First-principles data

| formula | symmetry | system | method | remark | result | measured |
|---|---|---|---|---|---|---|
| Cd3STeSe | Cm | - | HISS | - | directional harmonic mean hole mass ⟨1/mh*⟩⁻¹ 0.308 m_e; enthalpy of mixing ΔH_mix from the P3m1 end members Cd3STe2 and Cd3SSe2 4.885 meV per atom | - |
| Ta4Nb2C5N | Cm | - | HISS | - | volume 11.2 A^3/atom | - |
| W2V3C5 | P-6m2 | - | HSE06 | - | density of electronic states g(E) within roughly 0.2 eV on either side of the Fermi level 0.512 states/eV per atom | - |
| H | P6_3/mmc | under 4 GPa | rVV10 | doubtful: two programs disagree under rVV10 | min. optical phonon freq. at Γ (imag. as negative) -233.9 cm-1 | - |
| Zr4AlN3 | Pm-3m | - | PBEsol | - | density of electronic states g(E) within roughly 0.2 eV on either side of the Fermi level 0.352 states/eV per atom; modulus of rigidity (Hill average) 105.4 GPa; isotropic Young's modulus in the Voigt–Reuss–Hill (VRH) scheme 266.1 GPa; single-crystal elastic constant C11 393.1 GPa; single-crystal elastic constant C12 83.31 GPa; single-crystal elastic constant C44 81.10 GPa | - |
| Ca2AuGa | Fm-3m | - | vdW-DF3-opt1 | without LO-TO splitting | highest Γ-point phonon frequency 202 cm-1 | - |
| scheelite-type CaMoO4 | I4_1/a | under biaxial strain of -1% in the (001) plane | optB86b-vdW+U | - | computed smallest direct gap 3.522 eV | unstrained CaMoO4 (I41/a): band gap 4.76 eV (single crystal, optical absorption edge) |
| LuSbO4 | Cmmm | - | r²SCAN | - | conduction-band effective mass 0.30 m_e | - |